Computed values

Within PET-OMAD-S (machine-learned potential), beta-Ge₃N₄ (+1.5% biaxial strain in the (0001) plane) is found to have a mean atomic volume of 13 A^3/atom.

Sc₂Sb₂SeTe₅ in R3m was studied in PBE+D3(BJ), where its theoretical density equals 6.054 g/cm3, its average nearest-neighbour interatomic distance equals 2.891 Å, its a-axis lattice constant equals 4.109 Å, its unit-cell parameter c equals 59.12 Å and its average distance from the Sc site to its 6 nearest neighbors equals 2.876 Å.

Within optB88-vdW, a sheet of GeBi2Te4 (+2% biaxial strain in its plane) (remark: doubtful) is found to have a VBM depth below vacuum of 5.0 eV.

Within GW (G0W0 from PBE), Ga₂AlAs₃ in Imm2 (+2% biaxial strain in the (001) plane) is found to have a calculated minimum vertical band gap of 1.474 eV.

MoNbS₄ in P6̄m2 (on the lattice of MoReS4) was studied in PBE+D3(BJ), where its average nearest-neighbour interatomic distance equals 2.413 Å and its average distance from the Nb site to its 6 nearest neighbors equals 2.431 Å.

TiW₂MoS₈ in P3m1 (-3% uniaxial strain along [11-20]) was studied in PBE+D3(BJ), where its average Poisson strain equals 0.551 %.

SnSeS in P1 (+1% biaxial strain in the (001) plane) was studied in GW (G0W0 from PBE), where its calculated minimum vertical band gap equals 1.440 eV.

Within HSE06@PBE, YNbO₄ in P4̄m2 is found to have a calculated minimum vertical band gap of 4.133 eV. Experiment gives YNbO4 (C2/c) an optical gap of 4.4 eV (luminescence excitation spectrum).

La₂ScAlO₆ in R3̄ (+0.5% uniaxial strain along [1-100]) was studied in DFT-PBEsol, where its a-axis lattice constant equals 5.574 Å, its unit-cell parameter c equals 13.34 Å, its theoretical density equals 6.206 g/cm3, its average nearest-neighbour interatomic distance equals 2.025 Å, its minimum distance from La to its nearest neighbors equals 2.399 Å and its maximum distance from La to its first-shell neighbors equals 2.401 Å.

AlSb (-2.4% uniaxial strain along [110], other dimensions held) was studied in DFT-PBEsol (remark: without LO-TO splitting), where its highest phonon wavenumber at q = 0 (without LO–TO splitting) equals 321 cm^-1. Experiment gives unstrained AlSb (F-43m) a highest zone-centre phonon of 319 cm⁻¹ (infrared reststrahlen reflectivity).

Within DFT (r2SCAN), Ta₂O₅ in Pmm2 is found to have a CBM effective mass of 0.59 mₑ.

Within MACE-MPA-0 (machine-learned potential), Ge₃Sn in P6̄m2 is found to have a bulk elastic modulus of 60 GPa.

Tl₃CeF₆ in Fm3̄m was studied in DFT (r2SCAN), where its magnetic moment equals 0.1 μB/atom.

Within PBE+U, Li₂WCo₃O₈ in Cc is found to have a mean atomic volume of 11 A^3/atom.

Within DFT-PBEsol, GeSi₃O₈ in Immm is found to have an a-axis lattice constant of 5.459 Å, a b-axis lattice constant of 5.982 Å, a unit-cell parameter c of 6.030 Å, a theoretical density of 4.805 g/cm3, an average nearest-neighbour interatomic distance of 1.776 Å and a minimum distance from Si to its nearest neighbors of 1.760 Å.

YAlO3 in R-3c was studied in HSE06@PBE, where its calculated minimum vertical band gap equals 7.011 eV.

trigonal SbI₃ was studied in PBE+D3(BJ), where its a-axis lattice constant equals 7.390 Å, its unit-cell parameter c equals 20.48 Å, its theoretical density equals 5.169 g/cm3 and its average nearest-neighbour interatomic distance equals 3.017 Å. As measured, it has a = 7.48 Å (BiI3 type) and a density of 4.917 g/cm³ (hexagonal, 290 K).

Within r²SCAN+rVV10, B1 LaN (-1.2% uniaxial strain along [001]) is found to have a mean atomic volume of 18 A^3/atom. In the lab, unstrained LaN (Fm-3m) shows a volume of 18.50 Å³/atom (diffraction).

Within DFT (LDA), rutile TiO2 in P42/mnm (remark: doubtful: it includes the strain energy of another functional's geometry) is found to have an E_f of -3.4 eV per atom. In the lab, TiO2 (P42/mnm) shows a formation enthalpy of -944 kJ/mol (rutile, 298 K).

Within DFT-PBEsol, hcp Cd in P6₃/mmc (-4.5% biaxial strain in the (0001) plane, other dimensions held) (remark: doubtful) is found to have a Fermi-surface average of vF of 15.38 10⁵ m/s and an E_strain of 70.28 meV per atom.

K₃NaAg₈ in P3m1 was studied in DFT-PBE, where its theoretical density equals 5.736 g/cm3, its average nearest-neighbour interatomic distance equals 3.096 Å, its a-axis lattice constant equals 5.853 Å, its unit-cell parameter c equals 9.791 Å and its average Ag-site bond length (first coordination sphere) equals 3.190 Å.

Within PBE+SOC, TaGa3 in I4/mmm (on the lattice of TaAl3) is found to have a density of states within about 0.2 eV of the Fermi energy of 0.199 states/eV per atom and a Fermi-surface average of vF of 3.357 10⁵ m/s.

Within DFT-PBEsol, AgCu₂Sn in F4̄3m is found to have a mean atomic volume of 15 A^3/atom.

YScAl₂N₄ in Pmmm was studied in MACE-MPA-0 (machine-learned potential), where its mean atomic volume equals 11 A^3/atom.